Calculations on Bi4GaCdSr2 in I-4m2, no. 119 with DFT-PBE yield a density of states N(E) averaged over approximately EF ± 0.2 eV of 0.300 states/eV per atom.

Calculations on LiInO in P4/mmm, no. 123 with DFT-PBEsol yield a density of states N(E) averaged over approximately EF ± 0.2 eV of 0.154 states/eV per atom and a mean carrier speed at the Fermi energy of 7.776 10⁵ m/s.

With DFT-PBE, we obtain for BeGeCTe in I212121 (on the lattice of BeSnCTe) (remark: doubtful) a density of states N(E) averaged over approximately EF ± 0.2 eV of 0.126 states/eV per atom.

With BLYP, we obtain for SrNb2C2 in P2/m (-2% biaxial strain in the (010) plane) a density of states N(E) averaged over approximately EF ± 0.2 eV of 0.459 states/eV per atom, a strain energy per atom of 12.35 meV atom⁻¹ and an average in-plane normal stress (+ tensile, − compressive) of -5.562 GPa.

With PW91, we obtain for CdAuSb in F-43m, no. 216 a density of states N(E) averaged over approximately EF ± 0.2 eV of 0.306 states/eV per atom and a mean carrier speed at the Fermi energy of 8.895 10⁵ m/s.

Calculations on FeB-type MnB in Pnma with DFT-r2SCAN yield a density of states N(E) averaged over approximately EF ± 0.2 eV of 0.214 states/eV per atom, a spin polarization around the Fermi energy of -7.38 % and a max. atomic spin moment ms of 2.213 Bohr magnetons.

Calculations on InLa3 in P6_3/mmc, no. 194 (ε_biax = -3.6% in the (10-10) plane, all other strains zero) with vdW-DF yield a density of states N(E) averaged over approximately EF ± 0.2 eV of 1.419 states/eV per atom, a strain energy per atom of 23.75 meV atom⁻¹ and an average in-plane normal stress (+ tensile, − compressive) of -3.427 GPa.

With DFT (LDA), we obtain for Co2PdSi6 in P-3m1, no. 164 a density of states N(E) averaged over approximately EF ± 0.2 eV of 0.260 states/eV per atom.

Calculations on antiperovskite La3InN in Pm-3m (+1.2% biaxial strain in the (001) plane) with DFT-PBEsol yield a density of states N(E) averaged over approximately EF ± 0.2 eV of 0.519 states/eV per atom, a strain energy per atom of 3.473 meV atom⁻¹ and an average in-plane normal stress (+ tensile, − compressive) of 1.809 GPa.

With DFT-PBE, we obtain for FeMo in Cmme, no. 67 a density of states N(E) averaged over approximately EF ± 0.2 eV of 0.751 states/eV per atom, a spin polarization around the Fermi energy of 2.44 % and a max. atomic spin moment ms of 2.237 Bohr magnetons.

With DFT (LDA), we obtain for Au2ClI in Amm2, no. 38 a density of states N(E) averaged over approximately EF ± 0.2 eV of 0.165 states/eV per atom and a mean carrier speed at the Fermi energy of 4.222 10⁵ m/s.

With DFT (LDA), we obtain for Bi2TiZr2Mg in Immm, no. 71 (+2% equibiaxial strain in (001)) a density of states N(E) averaged over approximately EF ± 0.2 eV of 0.720 states/eV per atom.

With DFT (LDA), we obtain for CoMnB2 in Pmn2_1, no. 31 (-1% uniaxial strain parallel to [100]) a density of states N(E) averaged over approximately EF ± 0.2 eV of 0.478 states/eV per atom, a spin polarization around the Fermi energy of -47.81 % and a max. atomic spin moment ms of 1.836 Bohr magnetons.

Calculations on Co2RuV3Si3 in Imm2, no. 44 (-1.2% equibiaxial strain in (001)) with PW91 yield a density of states N(E) averaged over approximately EF ± 0.2 eV of 0.488 states/eV per atom.

With DFT-PBE, we obtain for TiVO4 in Cmmm (-3% uniaxial strain along [001]) a density of states N(E) averaged over approximately EF ± 0.2 eV of 0.434 states/eV per atom, a spin polarization around the Fermi energy of 96.25 %, a max. atomic spin moment ms of 0.754 Bohr magnetons, a strain energy per atom of 11.77 meV atom⁻¹ and a longitudinal stress in uniaxial tension (+) or compression (−) of -12.31 GPa.

Calculations on C49 ZrSi2 with vdW-DF yield a density of states N(E) averaged over approximately EF ± 0.2 eV of 0.288 states/eV per atom.

With DFT-PBE, we obtain for Hf3CoRu2B3 in Amm2 (+2% biaxial strain in the (100) plane, other dimensions held) (remark: doubtful: the average over energy may be far from the value at the Fermi level itself, and can even change the other way) a density of states N(E) averaged over approximately EF ± 0.2 eV of 0.249 states/eV per atom.

Calculations on HfTaGe2Si2 in C2 (on the lattice of TiTaGe2Si2) with DFT-PBE yield a density of states N(E) averaged over approximately EF ± 0.2 eV of 0.249 states/eV per atom.

Calculations on RuSi2 in Fm-3m, no. 225 (at the lattice parameters of CoSi2) with DFT-PBE yield a density of states N(E) averaged over approximately EF ± 0.2 eV of 0.606 states/eV per atom and a mean carrier speed at the Fermi energy of 6.368 10⁵ m/s.

Calculations on VBiS4 in P2/m, no. 10 (ε_biax = +3% in the (100) plane, all other strains zero) with PBE+D3(BJ) yield a density of states N(E) averaged over approximately EF ± 0.2 eV of 0.401 states/eV per atom, a spin polarization around the Fermi energy of 48.18 %, a strain energy per atom of 16.89 meV atom⁻¹ and an average in-plane normal stress (+ tensile, − compressive) of 4.364 GPa.

Calculations on Ni4Si3Ge in Pm (-3.6% biaxial strain in the (010) plane) with DFT (LDA) yield a density of states N(E) averaged over approximately EF ± 0.2 eV of 0.251 states/eV per atom.

Calculations on AuNi4Co2Fe in Pmm2, no. 25 with DFT-PBE yield a density of states N(E) averaged over approximately EF ± 0.2 eV of 0.984 states/eV per atom, a spin polarization around the Fermi energy of -67.50 % and a max. atomic spin moment ms of 2.679 Bohr magnetons.

Calculations on Ni2GeSi in P21/m (+2.4% uniaxial strain along [100], other dimensions held) with DFT-PBEsol yield a density of states N(E) averaged over approximately EF ± 0.2 eV of 0.298 states/eV per atom and a longitudinal stress in uniaxial tension (+) or compression (−) of 6.229 GPa.

With DFT-PBEsol, we obtain for a sheet of CuGeO2 (remark: doubtful) a density of states N(E) averaged over approximately EF ± 0.2 eV of 0.217 states/eV per atom.

When FeLaO3 (Pnma) is measured, the ordered moment is 4.4 μB (for Fe, at 110 K, by neutron diffraction, on a polycrystal). With DFT-PBE, we obtain for cubic FeLaO3 a density of states N(E) averaged over approximately EF ± 0.2 eV of 0.455 states/eV per atom, a spin polarization around the Fermi energy of -52.41 % and a max. atomic spin moment ms of 2.626 Bohr magnetons.

With LAK, we obtain for ZnCuSe2 in R3m, no. 160 (ε_biax = +2% in the (0001) plane, all other strains zero) a density of states N(E) averaged over approximately EF ± 0.2 eV of 0.527 states/eV per atom and a mean carrier speed at the Fermi energy of 4.177 10⁵ m/s.

With DFT (LDA), we obtain for Co2Ir in P-3m1, no. 164 (+1.2% uniaxial strain parallel to [0001]) (remark: not the ground state) a density of states N(E) averaged over approximately EF ± 0.2 eV of 1.417 states/eV per atom, a mean carrier speed at the Fermi energy of 3.076 10⁵ m/s, a spin polarization around the Fermi energy of -10.17 %, a max. atomic spin moment ms of 1.392 Bohr magnetons, a strain energy per atom of 2.313 meV atom⁻¹ and a longitudinal stress in uniaxial tension (+) or compression (−) of 5.520 GPa.

Calculations on NiPt3CoFe3 in P2/m, no. 10 with DFT-PBEsol yield a density of states N(E) averaged over approximately EF ± 0.2 eV of 0.758 states/eV per atom, a spin polarization around the Fermi energy of -44.49 % and a max. atomic spin moment ms of 2.808 Bohr magnetons.

Calculations on Ti2HfCN2 in Imm2 with DFT-PBE yield a density of states N(E) averaged over approximately EF ± 0.2 eV of 0.361 states/eV per atom.

With WC, we obtain for CoRhMoTa in Pmmm, no. 47 (under an applied pressure of 7.5 GPa) a density of states N(E) averaged over approximately EF ± 0.2 eV of 0.860 states/eV per atom and a mean carrier speed at the Fermi energy of 4.831 10⁵ m/s.

With SCAN, we obtain for CoNiB2 in P2_1/m, no. 11 a density of states N(E) averaged over approximately EF ± 0.2 eV of 0.472 states/eV per atom.

With rev-vdW-DF2, we obtain for CuZnO2 in P4mm, no. 99 a density of states N(E) averaged over approximately EF ± 0.2 eV of 0.232 states/eV per atom and a mean carrier speed at the Fermi energy of 5.210 10⁵ m/s.